Calculated properties

KScTe2 [R-3m] by WC => Debye temperature ΘD from the average sound velocity 220.4 K
Mn3Si [Pm-3n] by HSE (remark: doubtful) => frequency of the lowest Γ-point optical mode (negative values denote imaginary frequencies) 59.06 cm⁻¹
Ca2AlF8 [C2/m], +4.5% [100]/[010] shear strain by HSE => electronic density of states near the Fermi level (within about 0.4 eV) 0.338 states/eV per atom, E_strain 1.664 meV atom⁻¹, shear stress component 0.943 GPa
Mo2BC [Amm2] by r²SCAN => E_form 0.1 eV per atom
Cs2GeP2 [Ibam] by PET-MAD-S 1.6 (machine-learned potential) => bulk modulus 20 GPa
CuHgAs [P63mc] by GGA-PBEsol => electronic density of states near the Fermi level (within about 0.2 eV) 0.328 states/eV per atom
SnSi9 [Imm2] by r2SCAN-L (remark: doubtful: it includes the strain energy of another functional's geometry) => E_form 0.1 eV per atom
wurtzite ZnO, uniaxial [1-100] strain of -0.5% by optB88-vdW => frequency of the lowest Γ-point optical mode (negative values denote imaginary frequencies) 90.76 cm⁻¹
TiHfS3Se [P3m1] by PBEsol+DMFT => maximum long-time d-shell magnetic moment in the paramagnetic phase 0.025 Bohr magnetons, largest instantaneous d-shell moment m_inst 1.443 Bohr magnetons
LiGaS2 [I-42d] by r²SCAN (remark: doubtful: two programs disagree under PBEsol) => volume per atom 20 A^3/atom; vs experimental value: LiGaS2 (Pna21): volume 20.01 Å³/atom (diffraction)
VPd [P4/nmm] by MS-PBEl => electronic density of states near the Fermi level (within about 0.2 eV) 0.915 states/eV per atom
MnFeCoSi [F-43m] by vdW-DF-cx => volume per atom 11 A^3/atom
Ba3Sr3As4P2 [P-62m] by r²SCAN => volume per atom 33 A^3/atom
Cs2KRbAu4Se4 [Imm2], -1% uniaxial strain along [100] by WC => theoretical minimum vertical band gap 1.925 eV
KGaO2 [P63/mmc] by B1WC => theoretical minimum vertical band gap 4.952 eV
HfSnSe2Te2 [C2/m], (100) in-plane biaxial strain of +2%, no out-of-plane cell relaxation by rVV10 => electronic density of states near the Fermi level (within about 0.2 eV) 0.495 states/eV per atom, E_strain 6.792 meV atom⁻¹, average in-plane stress (tensile positive) 1.719 GPa